* ZrMo2N4 (Cc): r2SCAN meta-GGA fully quasi-harmonic mean linear thermal expansivity at room temperature computed with r2SCAN 3.8 ppm/K, absolute ratio of negative- to positive-Grüneisen mode contributions to thermal expansion at room temperature, calculated with r²SCAN 0.00 %, r2SCAN-calculated κph/CLTE at room temperature 5.40 MW/m
* ZnCuLi4Ge2 (No. 115): r2SCAN+rVV10 magnetization M 0.00 μB per atom
* Pt2Ta (No. 63): r2SCAN with the coupling to phonons Sommerfeld constant γ from r2SCAN 3.48 mJ/(mol K²)
* NbInO2F (No. 99): r2SCAN meta-GGA highest magnetic moment on any atom 0.48 μB, saturation magnetic polarisation Js 0.00 T, unsigned degree of spin polarisation at EF 0.00 %, E(lowest non-FM order) − E(FM) -16.7 meV per magnetic atom
* FeSeS (No. 31): r2SCAN+rVV10 ΔEf -0.43 eV atom⁻¹
* CdCu2O4 (No. 13): r2SCAN+rVV10 computed E_gap 0.30 eV
* ReMoV2 (No. 225), spin-orbit: if heavy: Ziman's formula (on r2SCAN's electron-phonon coupling, with PBEsol's spin-orbit correction) temperature coefficient of the phonon-limited resistivity at room temperature (r2SCAN, with any spin-orbit correction) 0.400 % per K
* In2ZnAg2S5 (No. 8): r2SCAN meta-GGA magnetization M 0.00 μB per atom
* HfTiB2 (Pmc21): r2SCAN meta-GGA shear modulus 181 GPa, modulus of elasticity 420 GPa
* SnIn2MgO6 (No. 146): HSEsol cell volume per atom 11.7 Å³/atom
* Li3Hg (Pm-3m): r2SCAN meta-GGA cell volume per atom 17.6 Å³/atom; vs observed: Li3Hg (Fm-3m): volume 17.65 Å³/atom (diffraction)
* Sr2AgSc2Ge2VO12 (No. 15): r2SCAN meta-GGA cell volume per atom 13.7 Å³/atom
* Al2GeTe (No. 122): HSE06 hybrid DFT computed E_gap 1.64 eV
* MoB2 (No. 166): r2SCAN meta-GGA bulk modulus B 313 GPa; vs observed: MoB2 (P6/mmm): bulk modulus 317 GPa (powder, synchrotron XRD in a diamond anvil cell to 32.1 GPa)
* Ni5Sr6O15 (No. 155): r2SCAN+U modulus of elasticity 145 GPa
* NbHfONS2 (No. 4): HSE06, on the structure from r2SCAN+rVV10 HSE06 electronic dielectric constant 8.67
* BiIn2K2Sb (No. 8): r2SCAN+rVV10 shear modulus 14 GPa, modulus of elasticity 36 GPa
* ZnScSe (P4/nmm): r2SCAN meta-GGA D_calc 5.39 g/cc, formation energy ΔEcp relative to the most competing phases 240 meV per atom, cohesive energy of the solid 3.72 eV atom⁻¹, N(EF) 0.53 per eV per atom
* Pa2PbC (R-3m): r2SCAN meta-GGA ΔEf -0.39 eV atom⁻¹
* Pb3Nb4Te (No. 129): r2SCAN+rVV10 ΔEf -0.11 eV atom⁻¹
* Mn2LaKO6 (No. 225): HSE06, on the structure from r2SCAN+U ion-clamped dielectric constant 7.52
* omeiite (OsAs2) (Pnnm), temperature: 300, bands: hse06, carriers: electrons, doping: 19: strained cells' levels (r2SCAN, without spin-orbit coupling) CBM deformation potential E_def 1.7 eV
* AuNa2P (No. 63), temperature: 600, bands: hse06, doping: 19: r2SCAN's bands fitted to HSE06's (with spin-orbit coupling) signed HSE06+SOC energy gap of the underlying bands (negative = overlap) 0.68 eV
* ordered CuSiAs1.5P0.5 (No. 35): r2SCAN meta-GGA shear modulus 39 GPa, modulus of elasticity 102 GPa